Simulation summary

Crystal  Symmetry  Case  Theory  Volume [Å³/atom]  experimental value
tetragonal NaAlTe₂  I-42d  -  DFT (LDA)  31.5  -
bismuthinite (Bi₂S₃)  Pnma  (100) in-plane biaxial strain of -1.5%  rev-vdW-DF2  24.6  unstrained Bi2S3 (Pnma): volume 25.36 Å³/atom (diffraction)
tetragonal CTe₂  P4₂/mnm  -  optB88-vdW  36.0  -
hexagonal LiZnAs  P6₃mc  -  WC  16.4  -
L21 UNi₂In  -  -  MS0  16.1  -
hexagonal SrTiB₄  P6/mmm  -  SOGGA  10.6  -
cubic YNiSb  F-43m  (001) in-plane biaxial strain of +1.6%  DFT (LDA)  20.5  unstrained YNiSb (F-43m): volume 20.96 Å³/atom (diffraction)
tetragonal Cs₃AlF₆  I4/mmm  -  DFT (r2SCAN)  20.1  Cs3AlF6 (Fm-3m): volume 20.26 Å³/atom (diffraction)
monoclinic GeSi₁₃  Cm  -  DFT (LDA)  19.7  -
tetragonal CuAl₃P₂Se₂  P-4m2  -  SCAN+rVV10  20.8  -
A15 Mo₃Pt  -  (001) in-plane biaxial strain of +1%  MS1  15.5  unstrained Mo3Pt (Pm-3n): volume 15.50 Å³/atom (diffraction)
cubic Cr₃Ni  Pm-3n  -  AM05  10.9  -